## Na₄V₅O₁₂ (space group #147)
PBE+U results
lattice constant a: 5.366 Å
lattice constant c: 9.550 Å

## TiSi₂O₆ (space group #21), -3% biaxial strain in the (001) plane
DFT-PBE results
lattice constant a: 5.023 Å
lattice constant b: 9.208 Å
lattice constant c: 6.068 Å
density: 2.367 g/cm³
mean distance to the nearest neighbour: 1.643 Å
shortest distance from Ti to its first shell of neighbours: 1.807 Å

## Na₂H₄NiSe₂O₁₀ (space group #2), +2% biaxial strain in the (100) plane
DFT-PBE results
lattice constant a: 5.538 Å
lattice constant b: 6.128 Å
lattice constant c: 7.472 Å
density: 3.251 g/cm³
mean distance to the nearest neighbour: 1.560 Å
shortest distance from Se to its first shell of neighbours: 1.653 Å
lab value: Na2H4NiSe2O10 (P-1): a = 5.912, b = 7.182, c = 5.511 Å (structure determination, on the paper's own axes)

## Li₃Ni₃AgO₈ (space group #166), at 10 GPa
DFT-PBEsol results
lattice constant a: 5.742 Å
lattice constant c: 13.43 Å
density: 5.622 g/cm³
mean distance to the nearest neighbour: 1.924 Å
shortest distance from Ag to its first shell of neighbours: 2.080 Å
longest distance from Ag to its first shell of neighbours: 2.080 Å